First-principles data

When TaAsO (C2/m) is calculated with SevenNet-l3i5 (machine-learned potential), the lowest optical phonon frequency at Γ (imaginary shown as negative) is 40.34 cm⁻¹.
We ran MACE-MPA-0+D3(BJ) (machine-learned potential) on MgCd2ZnSe4 (Cm) and found that its lowest optical phonon frequency at Γ (imaginary shown as negative) is 29.63 cm⁻¹.
When NaO (Immm, No. 71) is calculated with PBE, the lowest optical phonon frequency at Γ (imaginary shown as negative) is 178.2 cm⁻¹, the average electronic part of the relative permittivity is 2.381 and the long-wavelength index of refraction (isotropic average) is 1.543.
When SnS2 (P42/mnm) is calculated with PET-OMAD-S+D3(BJ) (machine-learned potential), the lowest optical phonon frequency at Γ (imaginary shown as negative) is -72.59 cm⁻¹.
We ran PBE on wurtzite ZnS (+2% equibiaxial strain in (0001), other strain components zero) and found that its lowest optical phonon frequency at Γ (imaginary shown as negative) is 70.08 cm⁻¹ and its average electronic part of the relative permittivity is 5.878. As measured, unstrained ZnS (F-43m) has an electronic permittivity of 5.13.
We ran PBEsol+D3 on Cd2HgSeTe2 (I-4m2, No. 119) and found that its lowest optical phonon frequency at Γ (imaginary shown as negative) is 19.07 cm⁻¹.
When MgScGaSnN4 (Pm) is calculated with PET-OMat-S (machine-learned potential), the lowest optical phonon frequency at Γ (imaginary shown as negative) is 100.7 cm⁻¹.
When AlGa2P2As (Imm2, No. 44) is calculated with GFN1-xTB (tight binding), the lowest optical phonon frequency at Γ (imaginary shown as negative) is 72.62 cm⁻¹.
We ran MACE-MPA-0 (machine-learned potential) on chalcopyrite CuGaSe2 (I-42d) (+0.5% uniaxial strain along [110]) and found that its lowest optical phonon frequency at Γ (imaginary shown as negative) is 64.31 cm⁻¹.
When B2 RuSi (+2% isotropic strain within the (001) plane) is calculated with PET-OMat-S (machine-learned potential), the lowest optical phonon frequency at Γ (imaginary shown as negative) is 203.2 cm⁻¹.
We ran LDA on NaYAsBr (R3m) (+2% biaxial strain in the (0001) plane, other dimensions held) and found that its lowest optical phonon frequency at Γ (imaginary shown as negative) is 68.70 cm⁻¹ and its average electronic part of the relative permittivity is 6.676.
We ran PBEsol on Cs5NaSe3 (P-62m, No. 189) (keeping the Rb5NaSe3 lattice) and found that its lowest optical phonon frequency at Γ (imaginary shown as negative) is -36.77 cm⁻¹.